Compound	Symmetry	System	Method	Result	experiment
EuGdCuTe3	Cmcm	-	PBE	ΔHf -1.2 eV per atom	-
Ba2CePaO6	C2/m	-	r2SCAN	rigidity modulus 47 GPa; modulus of elasticity in tension 125 GPa	-
Ba3CdHf4O12	Amm2	-	HSE06	ΔHf -3.2 eV per atom	-
UFeNiRh4	P4/mmm	-	PBE	maximum magnetic moment on an individual atom 3.03 μ_B; spontaneous magnetization 0.43 T; spin polarization ratio at the Fermi energy (absolute value) 42 %; lowest energy among non-FM spin configurations, referenced to FM 28 meV per magnetic atom	-
TlCu2Se2	I4/mmm	-	r²SCAN+rVV10	magnetic moment per atom 0.0 μ_B/atom	-
TlBiOF2	P4/nmm	-	optB86b-vdW	magnetic moment per atom 0.0 μ_B/atom	-
LiPtAuZn	I4/mmm	-	r²SCAN+rVV10	bulk elastic modulus 130 GPa	-
CsTaO2F2	P-62m	-	r²SCAN+rVV10	bulk elastic modulus 50 GPa	-
WB	I41/amd	-	r2SCAN	theoretical density 11.10 g/cm^3; energy above the convex hull of competing phases 1214 meV per atom; E_coh 6.24 eV per atom; DOS at EF 0.47 per eV per atom	WB (phase not stated): density = 16 g/cm³ (tetragonal); WB (tetragonal, I41/amd): cohesive energy = 7.73 eV per atom (atomization energy from thermochemical data at 298 K)
ThSiO4	I41/amd	-	r²SCAN0	computed band gap 8.2 eV	-
cubic YbF2	-	spin polarisation off	r²SCANh	computed direct gap Eg^dir 0.73 eV; theoretical density 8.20 g/cm^3	YbF2 (cubic, Fm-3m): density = 7.985 g/cm³
TaNBr	Pmmn	-	r²SCAN+rVV10	ΔHf -1.2 eV per atom	-
Ti2Si	I4/mmm	-	a learned potential, on a structure that the potential relaxed and DFT didn't	mean atomic volume of the structure optimised with a machine-learned potential and not with DFT 15.60 Å³ per atom; formation energy from a machine-learning potential on its own relaxed structure without DFT relaxation -0.567 eV per atom; ML-potential decomposition energy (negative if stable, structure relaxed by the potential and not by DFT) 82 meV per atom	-
BeMoO4	P3121	-	r2SCAN	volume per atom 14 Å³ per atom	-
Gd8O5N4H2	R3m	-	r2SCAN	maximum magnetic moment on an individual atom 6.91 μ_B; spontaneous magnetization 0.00 T; lowest energy among non-FM spin configurations, referenced to FM -2 meV per magnetic atom	-
Rb2LiFeF6	P4/mmm	-	r²SCAN+U	magnetic moment per atom 0.0 μ_B/atom	-
KAuTe	Cmcm	-	rev-vdW-DF2	ΔHf -0.6 eV per atom	-
VO(AsO4)	P4/n	-	r2SCAN	computed band gap 2.4 eV	-
MnCr2Se4	Fd-3m	-	HSE06	theoretical density 5.17 g/cm^3	-
LiMn2AsO6	P1	-	r²SCAN+U	theoretical density 4.78 g/cm^3; energy above the convex hull of competing phases 28 meV per atom	-
KCo3O6	C2/m	-	r2SCAN	maximum magnetic moment on an individual atom 0.90 μ_B; spontaneous magnetization 0.00 T; lowest energy among non-FM spin configurations, referenced to FM -23 meV per magnetic atom	-
Rh2ZnAl	P4/mmm	-	r2SCAN	theoretical density 9.37 g/cm^3; energy above the convex hull of competing phases -10 meV per atom; E_coh 4.84 eV per atom; DOS at EF 0.27 per eV per atom	-
Co(OH)F	Pmn21	-	r²SCAN+U+rVV10	ΔHf -1.6 eV per atom	-
Ba3Zn2Ga4	P-62m	-	r2SCAN	ΔHf -0.4 eV per atom	-
Cs2Hg3In3	P-6m2	-	r2SCAN	theoretical density 6.33 g/cm^3; energy above the convex hull of competing phases 79 meV per atom; E_coh 1.44 eV per atom; DOS at EF 0.30 per eV per atom	-
KPdAlCl6	P21/m	-	r²SCAN+rVV10	theoretical density 2.67 g/cm^3; E_coh 3.46 eV per atom	-
Mn2FeGe	Cmcm	-	r2SCAN	ΔHf -0.1 eV per atom	-
CoCN2	P63/mmc	-	r2SCAN	magnetic moment per atom 0.0 μ_B/atom	-
Ca2TiGeO6	I4/m	-	HSE06	computed band gap 4.7 eV	-
Rb2SnSb2	Ibam	-	r2SCAN	r2SCAN electronic dielectric constant 6.85	-
Sr2ZnTl	Fm-3m	-	r2SCAN	theoretical density 5.85 g/cm^3; E_coh 2.13 eV per atom; DOS at EF 0.737 per eV per atom	-
Al2SiO5	C2/c	-	HSE06	computed band gap 7.9 eV	Al2SiO5 (Pnma): band gap = 9.1 eV (single crystal, XPS valence edge plus core-level electron energy loss onset)